Calculated properties

At the PBEsol level, Nb2Cd3SbP3 in #160 shows a V/N of 23 Å3/atom. According to PET-OMat-S (machine-learned potential), Pb substituting for Ga in GaP in P3m1 (1 in 18) has a ΔE_sub of 1.9 eV. In experiments on CdSe0.6Te0.4 (hexagonal, P63mc), the band gap is 1.55 eV (film, optical absorption). According to HSE06@PBE, Cd5Se3Te2 in #44 has a computed energy band gap of 0.9 eV. At the PBEsol level, a (0001)-cut slab of Y2O3 (about 10 Å thick, with Sc for the outermost Y) shows an average nearest-neighbor distance of 2.108 Å, a vertical distance between the top and bottom atoms of 7.957 Å and a substituent–host nearest-neighbor distance in the film of 1.919 Å. At the AM05 level, In2Ga2AlAs5 in #160 (remark: doubtful: it includes the strain energy of another functional's geometry) shows a heat of formation of -0.3 eV atom⁻¹. At the PBEsol level, a neutral interstitial lithium atom in CuO in #131 (32-atom cell) shows a displacement d_max of the most displaced host atom of 0.226 Å. At the PET-OMat-S (machine-learned potential) level, Rh2Co3CuNi2 in #42 shows a heat of formation of 0.1 eV atom⁻¹. According to PET-OMAD-S+D3(BJ) (machine-learned potential), a freestanding sheet of CdMgCl4 in #12 (5 layers) has a cleavage energy of 0.3 J m-2. According to r2SCAN, GaAlO3 in #161 (remark: doubtful: it includes the strain energy of another functional's geometry) has a heat of formation of -2.7 eV atom⁻¹. According to PET-OMat-S (machine-learned potential), a neutral tin antisite on the silicon site (next to 1 Ge and 3 Si) in Sn2Ge7Si7 in #5 (32-atom cell, from the pure elements) has a formation energy E_f of 0.3 eV. According to PBEsol, the (010) surface plane of IrWO5 in #38 (9.8 Å film) has a DOS within ~0.2 eV of EF of 0.267 states/eV per atom. At the PBEsol level, the (001) surface of Pt2Mo-type VNi2 in Immm (18.8 Å film) shows a γ_surf of 3.0 J m-2. According to LDA, YTaBr8 in #3 has a computed energy band gap of 1.3 eV. At the HSE06@PBE level, a (110)-cut slab of InN (about 11 Å thick, with Ga for the outermost In) shows an electron affinity (EA) of 5.3 eV. According to HSE06, Al3PAs2 in #21 has a computed max. energy gap near EF of 2.018 eV and a computed energy gap between occupied and unoccupied states of 2.018 eV. At the HSE06@PBE level, the (11-20) surface plane of GaAlPSb in #160 (4.1 Å film) shows a computed Eg^dir of 2.316 eV.